DFT results

1. BiAsTe2S (space group P2/m): r2SCAN+D3(BJ) calculated density 6.540 g/cm^3, average nearest-neighbor distance 2.780 angstrom, unit cell dimension a 7.166 angstrom, lattice parameter b 4.075 angstrom, c lattice constant 10.23 angstrom, conventional-cell β 103.7 deg
2. Zn2CdAl2Se6 (space group P1): PBEsol effective mass of electrons 0.14 mₑ
3. orthorhombic Cr1 P4 (space group Immm, no. 71): SCAN+rVV10 DOS within ~0.4 eV of E_F 0.314 states/eV per atom, spin polarization near E_F 16.88 %, max. atomic spin moment m_s 2.360 μ_B
4. tetragonal Ag2 I4 Se1 (space group I4/m, no. 87): PBEsol ΔE_f -0.27 eV/atom
5. Li2AlIrO4 (space group P2/m), -1% biaxial strain in the (100) plane: MACE-MPA-0 (machine-learned potential) elastic strain energy 2.207 meV atom⁻¹, average in-plane stress (tensile positive) -3.973 GPa
6. monoclinic Al3 Ga1 S2 Se4 (space group Cm, no. 8): r2SCAN+D4 (remark: doubtful: it includes the strain energy of another functional's geometry) mixing enthalpy with respect to I41md Ga2SSe2 and I41md Al2SSe2 1.800 meV atom⁻¹
7. tetragonal Cu1 F2 O2 Pb2 (space group I4/mmm, no. 139), at the lattice parameters of Ba2CuO2F2: r2SCAN average nearest-neighbor distance 2.284 angstrom, average nearest-neighbor distance at the 9-coordinate Pb site 2.780 angstrom
8. tetragonal Cu2 O4 Si1 (space group I-42d, no. 122), (001) biaxial strain, ε_∥ = +1.6%, ε_⊥ = 0: PBEsol (remark: doubtful: two programs disagree under PBEsol) magnetic moment per atom 0.18 μ_B/atom
9. cubic Cu2 La1 Mg1 (space group Fm-3m, no. 225), (111) in-plane biaxial strain of +2.4%: HSE12s lowest optical phonon frequency at Γ (imaginary shown as negative) 58.92 cm-1
10. orthorhombic Hf1 Mo3 Nb2 (space group Amm2, no. 38), at the lattice parameters of TiNb2Mo3: HSE06 calculated bandgap 0.00 eV
11. rhombohedral Ac1 Cs1 Se2 (space group R-3m, no. 166): r2SCAN Γ-point frequency of the computational cell's topmost phonon branch 145.9 cm-1
12. tetragonal Cd1 S3 Zn2 (space group I-4m2, no. 119), (001) in-plane biaxial strain of +0.75%: r2SCAN ε_⊥ (normal to the (001) plane) -0.948 %
13. trigonal F6 Ga1 Ge1 Tl1 (space group P3, no. 143): PBEsol effective mass of electrons 0.95 mₑ
14. trigonal Br6 Ti1 V1 (space group P-31m, no. 162), at the lattice parameters of HfVBr6: HISS calculated bandgap 2.07 eV
15. rhombohedral Co1 Zn5 (space group R32, no. 155): SevenNet-l3i5 (machine-learned potential) atomic volume 13.7 Å3/atom
16. Ag2In4Ni2BiSb3 (space group C2): r2SCAN+rVV10 atomic volume 21.4 Å3/atom
17. scheelite-type LuVO4, (110) in-plane biaxial strain of -0.5%: r2SCAN lowest optical phonon frequency at Γ (imaginary shown as negative) 114.1 cm-1, average electronic part of the relative permittivity 4.864, zero-frequency electronic refractive index (directional average) 2.206
18. monoclinic C2 Sr1 (space group C2/m, no. 12): MS2 calculated lowest direct bandgap 3.238 eV
19. Hf2ZrIr6Pt3 (space group C2/m): r2SCAN calculated density 19.45 g/cm^3, average nearest-neighbor distance 2.789 angstrom, unit cell dimension a 9.645 angstrom, lattice parameter b 5.639 angstrom, c lattice constant 6.864 angstrom, conventional-cell β 91.04 deg
20. cubic As1 Na1 Sr1 (space group F-43m, no. 216): LDA atomic volume 29.2 Å3/atom [experiment: As1 Na1 Sr1 (P-62m): volume = 27.04 Å³/atom (diffraction)]
21. Nb3V2Zn (space group Cmmm): r2SCAN Nb–neighbour distance averaged over the 8 closest atoms 2.738 angstrom
22. trigonal P2 Sn2 Te5 (space group P-3m1, no. 164): LDA (remark: without LO-TO splitting) highest phonon wavenumber at q = 0 (without LO–TO splitting) 250 cm-1
23. orthorhombic Co2 Cu1 Mg3 (space group Cmmm, no. 65): HSE06 calculated bandgap 0.00 eV
24. Cd3S2Se (space group P63mc): r2SCAN calculated bandgap 1.26 eV